First-principles data

compound	space group	case	theory	remark	result	expt.
Ga4SeS3	P3m1	-0.75% biaxial strain in the (0001) plane	PBE+D3(BJ)	doubtful	mean electron effective mass 0.56 electron masses	-
rock-salt HoAs	-	under biaxial strain of -1.5% in the (110) plane	revTPSS	not the ground state	density of states within about 0.2 eV of the Fermi level 0.441 states/eV per atom; mean Fermi velocity 1.621 10⁵ m/s; spin polarisation near the Fermi level -62.20 %; largest spin moment on one atom 3.750 μB	-
sphalerite (ZnS)	-	uniaxially strained by +1% along [110], zero transverse strain	Stillinger-Weber (force field)	-	energy relative to the unstrained cell 0.631 meV/atom; uniaxial stress, positive in tension 1.008 GPa	-
LaZrBr2	-	2D slab, ε_biax = +2.4% in plane	DFT-PBEsol	-	density of states within about 0.2 eV of the Fermi level 1.210 states/eV per atom	-
CdAl4O7	C2/c	uniaxial strain ∥ [100]: +1.2%	rSCAN	-	calculated smallest direct gap 3.777 eV	-
W2SSe3	-	2D slab, uniaxially strained in-plane by +3%, normal to a shortest lattice vector, remaining dimensions unchanged	SCAN	-	calculated smallest direct gap 1.495 eV	-
6H-SiC	-	P63mc starting geometry	vdW-DF-cx	doubtful: it includes the strain energy of another functional's geometry	energy relative to the R3m structure -0.24 meV/atom	-
InGa3S4	P3m1	on the lattice of InGa3Se4	PBE+D3(BJ)	-	hole mass (harmonic mean over directions) 0.572 m_e	-
BiTeI	P63mc	-	r2SCAN+rVV10	doubtful: it includes the strain energy of another functional's geometry	formation energy -0.54 eV per atom	BiTeI (P3m1): formation enthalpy = -82.58 kJ/mol (298 K, EMF data of Aliev and Babanly 2008)
AgNiTiO4	Imma	-	PBE+U	-	formation energy -1.88 eV per atom	-
LiMgPtSn	F-43m	-	WC	doubtful	mean Fermi velocity 9.688 10⁵ m/s	-
AlSc4N5	R-3m	under biaxial strain of +1% in the (0001) plane	PET-OMat-S (machine-learned potential)	-	energy relative to the unstrained cell 3.185 meV/atom; mean in-plane stress, positive in tension 4.617 GPa	-
bcc Sn	-	under an applied pressure of 0.5 GPa	DFT-PBE	doubtful	enthalpy relative to the Pm-3m structure -32.47 meV/atom	-
MoSeTe	-	sheet, +0.5% biaxial strain in its plane	DFT-PBE	doubtful	ionization potential 5.52 eV	-
cubic BaZrO3	-	under biaxial strain of +2.4% in the (110) plane	GW (G0W0 from PBE)	-	calculated band gap 4.27 eV	unstrained BaZrO3 (cubic perovskite, Pm-3m): band gap = 5.3 eV
Cs2PbSnI6	Pmc21	-	DFT (LDA)	-	shear modulus (Hill average) 8.30 GPa; Young's modulus (Hill average) 21.63 GPa; Poisson's ratio (Hill average) 0.304; longitudinal speed of sound in a polycrystal 2.311 km/s; transverse speed of sound in a polycrystal 1.227 km/s	-